Simulation summary

MS-PBEl run on CrNbC2 [Pmm2, no. 25] finished: V/N = 10 Å3/atom
DFT (PBEsol) run on V2GaC MAX phase, uniaxial strain ∥ [11-20]: +1.2% finished: V/N = 12 Å3/atom
DFT (LDA) run on TiZr4 [R-3m, no. 166] finished: V/N = 20 Å3/atom
DFT (PBEsol) run on Ti2PdAl3 [R-3m, no. 166] finished: V/N = 15 Å3/atom
DFT (r2SCAN) run on BaSr2O3 [P-3m1] finished: V/N = 18 Å3/atom
hybrid DFT (HSE06) run on Cd2Ge2As3P [C2, no. 5] finished: V/N = 25 Å3/atom
GAM run on Ta3GaB3 [Imm2] (remark: doubtful: it relaxed to a cell whose proportions differ from the given one's by over 8%) finished: V/N = 12 Å3/atom
MS-B86bl run on BaRhGe3 [I4mm, no. 107] finished: V/N = 21 Å3/atom
PET-MAD-S 1.6 (machine-learned potential) run on Cs2SrSn2Se2S2 [C2/m, no. 12] finished: V/N = 34 Å3/atom
r2SCAN+SOC run on HfCu2 [P6/mmm, no. 191] finished: V/N = 15 Å3/atom
DFT (r2SCAN) run on Ni3Sb [P63/mmc] finished: V/N = 13 Å3/atom [lab value: Ni3Sb (Pmmn): volume = 13.02 Å³/atom (diffraction)]
DFT (r2SCAN) run on MoNb2TaC4 [Pmm2, no. 25] finished: V/N = 11 Å3/atom